Computed values

Sr4MgS5 (I4/mmm) by DFT-HSE06 => calculated minimum direct band gap 3.267 eV
RhPt$_{3}$ (P4/mmm) by DFT-r2SCAN => resistivity ρ at 300 K 12 μΩ cm
TiMo$_{2}$Ga$_{9}$ (Fmmm), cell parameters taken from TiMo$_{2}$Al$_{9}$ by DFT-PBEsol (remark: without LO-TO splitting) => ω$_{max}$(Γ) 268 cm-1
FrLiCdTeSe (C222$_{1}$) by WC => calculated minimum direct band gap 1.342 eV
Ag$_{3}$SO$_{4}$F (P-43m), -2% strain applied along the [110] axis by DFT (LDA) => strain energy 0.264 meV per atom, axial stress under uniaxial loading (tensile positive) -0.322 GPa
FeSi2 (Fm-3m), +1% biaxial strain in the (111) plane by DFT-HSE06 => volume per atom 13 Å³/atom [experiment: unstrained FeSi2 (P4/mmm): volume = 12.88 Å³/atom (diffraction)]
Cs$_{2}$Na$_{3}$LiF$_{6}$ (C2) by DFT-HSE06 (remark: doubtful) => harmonic mean of the directional hole effective masses 2.021 m_0
Ba$_{2}$Ta$_{2}$Se$_{2}$OF$_{2}$ (I4/mmm), cell parameters taken from Ba$_{2}$V$_{2}$Se$_{2}$OF$_{2}$ by DFT-r2SCAN => ⟨d$_{NN}$⟩ 2.486 angstrom, Ta-site bond length averaged over the 2 nearest neighbours 2.143 angstrom
TlMgInCl$_{6}$ (P312) by TASK (remark: doubtful) => electron effective mass 1.84 m_0
NaGaSe$_{2}$ (P-3m1) by PET-OMat-S (machine-learned potential) => bulk modulus K 43 GPa
Ag$_{2}$FeVS$_{4}$ (Amm2) by DFT-r2SCAN (remark: not the ground state) => Poisson's ratio (Voigt–Reuss–Hill average) 0.403, longitudinal sound speed in the polycrystalline material 4.380 km/s, aggregate shear-wave velocity V$_{S}$ 1.770 km/s, Θ$_{D}$ (elastic) 215.4 K
ordered Hg$_{0.25}$Zn$_{0.75}$Te (Pmm2) by optB88-vdW => harmonic mean of the directional hole effective masses 0.115 m_0
AgAlSe$_{2}$ (P4$_{2}$/m) by GW (G0W0@r2SCAN) => calculated minimum direct band gap 4.374 eV [experiment: AgAlSe2 (chalcopyrite, I-42d): band gap = 2.55 eV]
GeZr$_{3}$O$_{8}$ (I-42m) by DFT-r2SCAN => volume per atom 11 Å³/atom [experiment: volume = 10.91 Å³/atom (diffraction)]
RbKCaPbO$_{4}$ (P2/m) by SevenNet-l3i5 (machine-learned potential) => bulk modulus K 64 GPa
ordered In$_{0.75}$Ga$_{0.25}$As (P-4m2), cell parameters taken from In$_{3}$GaSb$_{4}$ by DFT-PBEsol => lowest ω$_{opt}$(Γ) (< 0 if imaginary) 46.41 cm-1
ordered Mg$_{0.5}$Cd$_{0.5}$S$_{0.5}$Te$_{0.5}$ (R3m) by DFT-HSE06 => calculated minimum direct band gap 1.607 eV
MgO, +1% strain applied along the [111] axis by DFT-r2SCAN => strain energy 0.950 meV per atom, axial stress under uniaxial loading (tensile positive) 3.641 GPa
Mg3Pt2AuGa3 (P-62m) by PET-MAD-S 1.6 (machine-learned potential) (remark: doubtful: it relaxed to a cell whose proportions differ from the given one's by over 8%) => polycrystalline shear modulus in the Voigt-Reuss-Hill approximation 21.69 GPa, VRH Young's modulus 60.22 GPa, elastic stiffness coefficient c$_{11}$ 108.3 GPa, elastic stiffness coefficient c$_{12}$ 82.64 GPa, elastic stiffness coefficient c$_{13}$ 78.42 GPa, elastic stiffness coefficient c$_{33}$ 112.7 GPa
Ga5NAs4 (I-4) by DFT-HSE06 => calculated energy gap 1.2 eV
Cs2TeBr4I2 (I4/mmm) by DD-RSH-CAM => calculated energy gap 2.8 eV [experiment: Cs2TeBr4I2 (alloy, Fm-3m): band gap = 1.73 eV (300 K, UV-vis absorption)]
YAgGe$_{2}$S$_{4}$ (P2/m) by DFT-PBEsol => lowest ω$_{opt}$(Γ) (< 0 if imaginary) -33.78 cm-1
La2AlSi (Pmc21) by MACE-MPA-0 (machine-learned potential) => polycrystalline shear modulus in the Voigt-Reuss-Hill approximation 30.35 GPa, VRH Young's modulus 75.17 GPa, Poisson's ratio (Voigt–Reuss–Hill average) 0.238, longitudinal sound speed in the polycrystalline material 4.159 km/s, aggregate shear-wave velocity V$_{S}$ 2.438 km/s, Θ$_{D}$ (elastic) 268.0 K
spinel ZnGa$_{2}$O$_{4}$ (Fd-3m) by HSE06+BSE => index of refraction at 589 nm (excitons included) 1.990 [experiment: refractive index = 1.936 (spinel, single crystal, at 800 nm, ellipsometry)]
Ag2InGaSeTe3 (P1), at 4 GPa by MACE-MPA-0 (machine-learned potential) (remark: without LO-TO splitting) => ω$_{max}$(Γ) 230 cm-1
Si$_{2}$CGe (R3m) by PET-OMAD-S (machine-learned potential) (remark: without LO-TO splitting) => ω$_{max}$(Γ) 755 cm-1
LaYCu$_{2}$Se$_{4}$ (P-3m1) by SevenNet-0 (machine-learned potential) (remark: without LO-TO splitting) => ω$_{max}$(Γ) 338 cm-1
SnCdHgZnS4 (Pm) by DFT-PBEsol => calculated minimum direct band gap 1.583 eV
CsTaOBrCl3 (P1) by rVV10 => lowest ω$_{opt}$(Γ) (< 0 if imaginary) 37.02 cm-1
Mn$_{6}$GaSn$_{2}$Si$_{3}$ (Cmmm), at a pressure of 8 GPa by MACE-MPA-0 (machine-learned potential) (remark: doubtful: it relaxed to a cell whose proportions differ from the given one's by over 8%) => volume per atom 13 Å³/atom
TaNbNi (Fmmm) by DFT-PBEsol => E$_{f}$ -0.2 eV per atom
RbPbSbBr5Cl (P1) by DFT-r2SCAN (remark: doubtful) => harmonic mean of the directional hole effective masses 3.136 m_0